First-principles data

compound  space group  system  theory  remark  result  experimental value
Zr₂CoNiSi₂ (zirconium cobalt nickel silicide)  R3̄m, no. 166  -  r²SCAN  -  theoretical density 5.916 g/cm³; average nearest-neighbor distance 2.452 Å; cell length a 3.844 Å; cell parameter along the c axis 23.44 Å; mean distance between the zirconium site and the 10 closest atoms 2.940 Å  -
Mo₂NbW₅ intermetallic  Cmmm, no. 65  -  PET-MAD-S 1.6 (machine-learned potential)  -  GH 97.78 GPa; Young's modulus (Voigt–Reuss–Hill average) 253.3 GPa; Poisson's ratio (Voigt–Reuss–Hill average) 0.295; polycrystalline longitudinal elastic wave velocity vl 4.663 km s⁻¹; vt (polycrystal) 2.513 km s⁻¹; θD from the mean sound velocity 330.5 K  -
Li₂MgGeS₄  I4̄, no. 82  -  PET-MAD-S 1.6 (machine-learned potential)  -  atomic volume 20.9 Å³ per atom  -
Ag₃AlGa₂S₆ (silver aluminum gallium sulfide)  P31c, no. 159  -  GGA-PBEsol  doubtful  mean high-frequency relative permittivity 9.791; n∞ (orientational average) 3.129  -
C₄Br₆  C2/m, no. 12  -  rVV10  doubtful  conduction-band effective mass 1.51 m_e  -
Co₂PdPt₂ intermetallic  C2/m, no. 12  -  optPBE-vdW  -  net magnetic moment μ 0.95 Bohr magnetons per atom  -
SrCa2Pt9  R-3m  -  GGA-PBEsol  -  theoretical density 14.62 g/cm³; average nearest-neighbor distance 2.769 Å; cell length a 5.374 Å; cell parameter along the c axis 26.20 Å; d_avg (Pt site to first-shell neighbours) 2.688 Å  -
BaSrLaRuO₆  F4̄3m, no. 216  -  HSE  not the ground state; without LO-TO splitting  highest phonon wavenumber at q = 0 (without LO–TO splitting) 802 cm-1  -
Co₄PtPd₂Ni₃ intermetallic  P4mm, no. 99  at 5 GPa  HSE  doubtful: the run may have ended in a false, metastable or unconverged electronic or spin state  electronic DOS in a window of about ±0.2 eV centered on the Fermi energy 0.475 states/eV per atom; degree of spin polarisation around EF -52.66 %; max. atomic spin moment ms 2.219 μ_B  -
CaFeGe₂ (calcium iron germanide)  Cmcm, no. 63  -  GGA-PBEsol  -  atomic volume 18.4 Å³ per atom  -
C₂H₁₈CdN₂O₁₂S₂  P1̄, no. 2  +1.6% biaxial strain in the (001) plane, other dimensions held  r²SCAN+D3(BJ)  -  conduction-band effective mass 0.83 m_e  -
Cu₂AsCl  P3m1, no. 156  -  r²SCAN+D3(BJ)  -  electronic DOS in a window of about ±0.2 eV centered on the Fermi energy 0.388 states/eV per atom; average vF 4.822 10⁵ m/s  -
ordered TiTa₀.₅Nb₀.₅CoAl₅  I4/mmm, no. 139  -  HISS  -  atomic volume 14.8 Å³ per atom  -
VPt₃Zn₂ intermetallic  P4/mmm, no. 123  +1.6% biaxial strain in the (001) plane, other dimensions held  SevenNet-l3i5 (machine-learned potential)  -  ΔE vs. the undeformed cell 9.270 meV per atom; average in-plane stress (tensile positive) 6.080 GPa  -
BaMg₆Ag₄ intermetallic  P6̄m2, no. 187  -  GGA-PBEsol  -  formation energy from the elements -0.19 eV/atom  -
Tl₂S (thallium sulfide)  P3̄m1, no. 164  on the lattice of Tl2Se  GGA-PBEsol  -  elastic stiffness constant C33 14.67 GPa; elastic stiffness constant C44 14.69 GPa; Poisson's ratio (Voigt–Reuss–Hill average) 0.256; polycrystalline longitudinal elastic wave velocity vl 1.888 km s⁻¹; vt (polycrystal) 1.081 km s⁻¹; θD from the mean sound velocity 114.0 K  -
C₄H₁₀N₂O₄  Pccn, no. 56  +1% biaxial strain in the (010) plane  r²SCAN+D3(BJ)-ATM  -  atomic volume 8.5 Å³ per atom  unstrained C4H10N2O4 (Pccn): volume = 8.60 Å³/atom (293 K, diffraction)
GeSe₂  I4̄2d, no. 122  at 6 GPa  r²SCAN  -  hole conductivity effective mass (directional harmonic mean) 0.331 m_e  -
MnPtGa₂ intermetallic  P4/mmm, no. 123  -  GGA-PBEsol  not the ground state  B0 156 GPa  -
CoPtPd₂Si₄ (cobalt platinum palladium silicide)  Pm, no. 6  -  vdW-DF-cx  -  electronic DOS in a window of about ±0.2 eV centered on the Fermi energy 0.276 states/eV per atom  -
ordered GaSb₀.₅PAs₀.₅  Pmm2, no. 25  on the lattice of Ga2AlP2As  AM05  -  calculated electronic band gap 0.00 eV  -
CaB₂O₄  Cccm, no. 66  -  vdW-DF-cx  doubtful  hole conductivity effective mass (directional harmonic mean) 2.250 m_e  -
MgY₃Al₂ intermetallic  P4/mmm, no. 123  -  PET-MAD-S 1.6 (machine-learned potential)  -  elastic stiffness constant C44 55.73 GPa; Poisson's ratio (Voigt–Reuss–Hill average) 0.237; polycrystalline longitudinal elastic wave velocity vl 5.095 km s⁻¹; vt (polycrystal) 2.992 km s⁻¹; θD from the mean sound velocity 338.5 K  -
V₃Mo₂Cr₄ intermetallic  P3̄m1, no. 164  -  PET-OMat-S (machine-learned potential)  -  lowest Γ-point phonon frequency excluding acoustic modes (imaginary reported as negative) 151.1 cm-1  -
Ru3Co2  I4/mmm  +1.2% uniaxial strain along [001]  PET-OMat-S (machine-learned potential)  -  ΔE vs. the undeformed cell 1.222 meV per atom; uniaxial stress (+ tensile, − compressive) 2.495 GPa  -
FeSi₂ (iron silicide)  Cmce, no. 64  -1.5% biaxial strain in the (100) plane  HSE  -  calculated electronic band gap 1.70 eV  unstrained FeSi2 (beta (orthorhombic), Cmce): band gap = 0.81 eV (single crystal, 4 K, optical transmission)
ScTi3Bi2P2  P-3m1  P3m1 order with 2% unlike pairs  AM05  doubtful: a label or description may not fit the structure that was computed  electronic DOS in a window of about ±0.4 eV centered on the Fermi energy 0.609 states/eV per atom  -
SrNiSeO₆  P312, no. 149  -  GGA-PBEsol  -  lowest Γ-point phonon frequency excluding acoustic modes (imaginary reported as negative) 125.4 cm-1  -
CBr₂Se₄  Pna2₁, no. 33  -1.5% uniaxial strain along [010]  r²SCAN+D3(BJ)  doubtful: it relaxed to a cell whose proportions differ from the given one's by over 8%  hole conductivity effective mass (directional harmonic mean) 3.296 m_e; ΔE vs. the undeformed cell 0.285 meV per atom; uniaxial stress (+ tensile, − compressive) -0.233 GPa  -
NaCl  R3m  +3% biaxial strain in the (11-20) plane  TASK  doubtful  hole conductivity effective mass (directional harmonic mean) 3.737 m_e  -
ordered Sn₀.₇₅Ge₀.₂₅Te  P2/c, no. 13  -1.5% uniaxial strain along [001]  GGA-PBEsol  -  ΔE vs. the undeformed cell 0.954 meV per atom; uniaxial stress (+ tensile, − compressive) -0.704 GPa  -
YCuC (yttrium copper carbide)  P4₂/mmc, no. 131  -  r²SCAN  -  electronic DOS in a window of about ±0.2 eV centered on the Fermi energy 0.210 states/eV per atom; GH 55.67 GPa; Young's modulus (Voigt–Reuss–Hill average) 145.5 GPa; elastic stiffness constant C11 275.8 GPa; elastic stiffness constant C12 75.74 GPa; elastic stiffness constant C13 58.45 GPa  -